DFT results

| formula | space group | method | result | expt. |
|---|---|---|---|---|
| LiCuS | R$\bar{3}$m | HSE | calculated E$_g$ (direct) 2.46 eV | - |
| ZnSbAs | P4$_1$2$_1$2 | HSE | calculated E$_g$ (direct) 1.38 eV | - |
| BeSiN2 | Pmc21 | HSE | calculated E$_g$ (direct) 6.98 eV | - |
| FeSeS | Pmn2$_1$ | HSE | calculated E$_g$ (direct) 2.30 eV | - |
| In$_4$Al$_2$S$_9$ | P6$_3$cm | r2SCAN+rVV10 | calculated E$_g$ (direct) 1.78 eV | - |
| BeCd$_2$ZnAs$_8$ | C222 | HSE | calculated E$_g$ (direct) 1.77 eV | - |
| ordered NaTa$_{0.5}$Nb$_{0.5}$O$_2$ | P$\bar{6}$m2 | HSE | calculated E$_g$ (direct) 2.12 eV | - |
| Zn2In3GaO8 | R-3m | HSE | calculated E$_g$ (direct) 3.15 eV; density 6.59 g/cm^3; E$_{hull}$ (compound itself excluded from the hull) 47 meV/atom | - |
| Cr$_2$TiV$_2$O$_{10}$ | P$\bar{1}$ | r2SCAN+U | calculated E$_g$ (direct) 2.26 eV | - |
| PbSnSe$_2$ | R3m | HSE | calculated E$_g$ (direct) 0.47 eV; density 7.00 g/cm^3; E$_{hull}$ (compound itself excluded from the hull) 27 meV/atom | - |
| β-KSiH3 | Pnma | HSE | calculated E$_g$ (direct) 3.24 eV | - |
| BiB$_3$O$_6$ (BIBO) | P2$_1$ | HSE | calculated E$_g$ (direct) 5.67 eV | - |
| Pb$_7$Sb$_2$F$_{20}$ | C2/m | HSE | calculated E$_g$ (direct) 5.76 eV; calculated band-gap energy (incl. SOC) 5.30 eV | - |
| Ga3O3(BO3) | P63/m | HSE | calculated E$_g$ (direct) 5.29 eV; calculated band-gap energy (incl. SOC) 5.15 eV | - |
| rutile-type zirconium(IV) oxide | P4$_2$/mnm | HSE | calculated E$_g$ (direct) 5.28 eV; calculated band-gap energy (incl. SOC) 5.24 eV; density 5.35 g/cm^3; E$_{hull}$ (compound itself excluded from the hull) 51 meV/atom | ZrO2 (monoclinic, P21/c): smallest direct gap = 5.3 eV (electron energy loss spectroscopy); ZrO2 (phase not stated): band gap = 5.8 eV (gate oxide), density = 5.89 g/cm³ |
| dolomite-type CaSn(BO$_3$)$_2$ | - | HSE | calculated E$_g$ (direct) 6.24 eV; calculated band-gap energy (incl. SOC) 5.88 eV | - |